Simulation summary

Experimentally, unstrained KSrCO3F (P-6m2) has a volume of 16.07 Å³/atom (293 K, diffraction). PBE+D3(BJ)-ATM predicts that KSrCO3F (P-6m2) (+3% uniaxial strain along [0001]) has a volume of 17 Å³/atom.
DFT-LDA gives tetragonal C2CuNi7 (P4/mmm) a volume of 10 Å³/atom.